With derived from Eliashberg theory (on r2SCAN's linear response, with PBEsol's spin-orbit correction), we obtain for orthorhombic LuZrGe4 (Amm2) a J_d (clean limit) of 0.55 MA/cm².
With r2SCANh, we obtain for orthorhombic Lu2W3O12 a net spin moment of 0.0 μB per atom.
Calculations on the (103) facet of tetragonal CaB2C2 (I4/mcm) with r2SCAN+rVV10 yield a surface formation energy of 1.7 J/m^2.
With r2SCAN, from the elastic constants, we obtain for orthorhombic MgBe2Se3 (Cmc21) a v_L (polycrystal) of 5.44 km/s, a polycrystalline shear wave velocity v_s of 3.03 km/s and a Θ_D (elastic) of 370 K.
Calculations on scheelite-type CaZnF4 with DFT (r2SCAN) yield a net spin moment of 0.0 μB per atom.
Calculations on LuAl3C3 (P63/mmc) with hybrid DFT (HSE06) yield a computed E_gap of 0.7 eV.
With r2SCAN+U, we obtain for rhombohedral Zn3MnFe8O16 (R3m) a highest magnetic moment on any atom of 4.01 μ_B, a magnetization of 0.00 T and a min(E_non-FM) − E_FM of -65 meV per magnetic atom.
With vdW-DF-cx, we obtain for tetragonal CsMgP (P4/nmm) a theoretical density of 3.70 g/cm³ and a formation energy with respect to competing phases of -158 meV per atom.
With r2SCAN+U, we obtain for LiFePO4 (Pnma) a bulk modulus of 100 GPa. As measured, it has a bulk modulus of 99 GPa (olivine, powder, 300 K, equation of state from X-ray diffraction).
With r2SCAN+rVV10, we obtain for the (111) facet of monoclinic AgHgAsS3 (Cc) a surface formation energy of 0.5 J/m^2.
Calculations on orthorhombic AuSbS (Pca21) with hybrid DFT (HSE06) yield a computed min. direct gap of 1.14 eV.
With DFT (r2SCAN), we obtain for the (113) surface of MgPt5P (P4/mmm) a surface formation energy of 1.7 J/m^2.
Calculations on the (013) facet of orthorhombic Cs2TeO4 (Pnma) with DFT (r2SCAN) yield a surface formation energy of 0.2 J/m^2.
Calculations on monoclinic Sr3Zn4Al2 (C2/m) with DFT (r2SCAN) yield a formation energy from the elements of -0.3 eV atom⁻¹.
Calculations on tetragonal AgInSnSe4 (I-4) with hybrid DFT (HSE06) yield a computed min. direct gap of 1.56 eV and a computed band-gap energy (incl. SOC) of 1.44 eV. Measurements on AgInSnSe4 (tetragonal) find a band gap of 0.94 eV.
Calculations on cubic Sr4SeS3 (Pm-3m) with DFT (r2SCAN) yield a lattice thermal conductivity along the most conductive direction at 300 K (BTE, r2SCAN) of 9.07 W m⁻¹ K⁻¹.